monoclinic Gd$_{3}$YO$_{4}$F$_{4}$ in Cm
functional: SevenNet-0 (machine-learned potential)
v$_{t}$ (polycrystal): 2.786 km s⁻¹
Debye temperature from elastic constants: 384.3 K

monoclinic SrAgO$_{2}$ in C2/m, -1.2% [001] uniaxial strain
functional: r2SCAN+D3(BJ)
remark: doubtful
static ε$_{r}$: 18.1

Ba2PtSe in R-3m
functional: PBEsol
ΔH$_{f}$: -1.29 eV per atom

tetragonal Y$_{3}$PtNi$_{2}$ in P4/mmm
functional: optB88-vdW
remark: doubtful: it includes the strain energy of another functional's geometry
ΔH$_{f}$: -0.74 eV per atom

tetragonal CuO in P4$_{2}$/mmc, -1.2% [001] uniaxial strain
functional: r2SCAN
cell volume per atom: 10.7 A^3/atom
experimental value: unstrained CuO (C2/c): volume 10.13 Å³/atom (diffraction)

CaCd2Zn2Se5 in R3m
functional: PBEsol
lowest zone-center optical phonon frequency (negative if imaginary): 11.69 cm⁻¹

rhombohedral SnHgS$_{2}$ in R3m
functional: PBEsol
cell volume per atom: 25.5 A^3/atom

rhombohedral InGaS$_{2}$ in R3m, +1% [0001] uniaxial strain
functional: r2SCAN+D3(BJ)
cell volume per atom: 24.1 A^3/atom

monoclinic Be$_{2}$ZnCdS$_{4}$ in Pm
functional: r2SCAN
mean radius of the first coordination shell around the sulfur site: 2.268 angstrom

NaAgCdGeSe4 in I-4
functional: r2SCAN
lowest zone-center optical phonon frequency (negative if imaginary): 28.35 cm⁻¹

monoclinic AlB$_{3}$P$_{3}$As in Pm
functional: PBEsol
Debye temperature from elastic constants: 729.8 K

tetragonal Zr$_{6}$IrPd in I4/mmm
functional: PBEsol
lowest zone-center optical phonon frequency (negative if imaginary): 60.74 cm⁻¹
phonon-limited basal-plane resistivity at 300 K: 44.27 μΩ-cm
c-axis electron-phonon resistivity at 300 K: 51.40 μΩ-cm
electron-phonon coupling constant λ: 0.698
average distance an electron travels between collisions at 300 K: 3.314 nm

monoclinic Ga$_{4}$BrCl$_{3}$ in Cm
functional: HSE06+D3(BJ)
remark: doubtful: it relaxed to a cell whose proportions differ from the given one's by over 8%
computed electronic band gap: 1.30 eV

tetragonal Ag$_{4}$CuAl$_{5}$ in P4/mmm, in the unit cell of Ru$_{4}$CuAl$_{5}$
functional: MS-PBEl
electronic density of states near the Fermi level (within about 0.2 eV): 0.279 states/eV per atom

triclinic Zn$_{4}$SeS$_{3}$Br$_{4}$ in P1
functional: PBEsol
v$_{t}$ (polycrystal): 1.708 km s⁻¹
Debye temperature from elastic constants: 194.8 K

trigonal Ge$_{4}$Si$_{3}$C in P3m1
functional: r2SCAN
cell volume per atom: 19.0 A^3/atom